CsCrICl2 (P42/mcm, tetragonal) was studied in r2SCAN+U, where its formation energy per atom equals -1.5 eV per atom. Within DFT (r2SCAN), HfWIr2Si2 (P21/m) is found to have a formation energy per atom of -0.8 eV per atom. strontium iron oxide (SrFe2O4) (P6322, hexagonal) was studied in r2SCAN+U, where its formation energy per atom equals -2.1 eV per atom. Within DFT (r2SCAN), potassium niobium sulfide (K3NbS4) (I-43m, cubic) is found to have a formation energy per atom of -1.4 eV per atom. NaGeB3 (Amm2, orthorhombic) was studied in DFT (r2SCAN), where its formation energy per atom equals -0.1 eV per atom. Y6OsInSn (Immm) was studied in DFT (r2SCAN), where its formation energy per atom equals -0.5 eV per atom. Within DFT (PBE), SrAg2Sn2 intermetallic (I4/mmm, tetragonal) is found to have a formation energy per atom of -0.4 eV per atom. Lu3Zn3Ge2SbO14 (P321) was studied in hybrid DFT (HSE06), where its formation energy per atom equals -2.3 eV per atom. cesium gold telluride (CsAuTe) (Pnma, orthorhombic) was studied in DFT (r2SCAN), where its formation energy per atom equals -0.8 eV per atom. α-IrSn4 was studied in DFT (r2SCAN), where its formation energy per atom equals -0.2 eV per atom. Within DFT (r2SCAN), half-Heusler HfIrAs (F-43m, cubic) is found to have a formation energy per atom of -1.0 eV per atom. Within r2SCANh, cubic strontium titanium oxide (Pm-3m, cubic) is found to have a formation energy per atom of -3.5 eV per atom. Experiment gives it a formation enthalpy of -1653 kJ/mol (perovskite, galvanic cell measurements). Within DFT (r2SCAN), sodium titanium oxide (Na2Ti3O6) (C2/m, monoclinic) is found to have a formation energy per atom of -2.9 eV per atom. Within DFT (PBE), Zr3Si7C7N3 (P3m1, trigonal) is found to have a formation energy per atom of -0.6 eV per atom. strontium copper manganese oxide (SrCuMn2O6) (C2/m, monoclinic) was studied in DFT (r2SCAN), where its formation energy per atom equals -2.1 eV per atom. Within DFT (r2SCAN), Pt2CuAl (P4/mmm) is found to have a formation energy per atom of -0.7 eV per atom. Within r2SCAN+rVV10, SrIn2Te2Cl2 (P3m1, trigonal) is found to have a formation energy per atom of -1.5 eV per atom. potassium chromium molybdenum oxide (K4CrMoO8) (P21/m, monoclinic) was studied in DFT (r2SCAN), where its formation energy per atom equals -2.2 eV per atom. TmMn4Ge2 (Cmmm) was studied in DFT (r2SCAN), where its formation energy per atom equals -0.4 eV per atom. Within r2SCAN+rVV10, rubidium gold bromide (RbAu2Br7) (C2, monoclinic) is found to have a formation energy per atom of -0.5 eV per atom. Y2GeIBr (P3m1, trigonal) was studied in r2SCAN+rVV10, where its formation energy per atom equals -1.6 eV per atom. Na5LaP8O24 (P422) was studied in DFT (r2SCAN), where its formation energy per atom equals -2.5 eV per atom. TiNb2O7 (Cm) was studied in DFT (r2SCAN), where its formation energy per atom equals -3.0 eV per atom. Within DFT (r2SCAN), Li4CrO4 (Cmcm) is found to have a formation energy per atom of -2.2 eV per atom.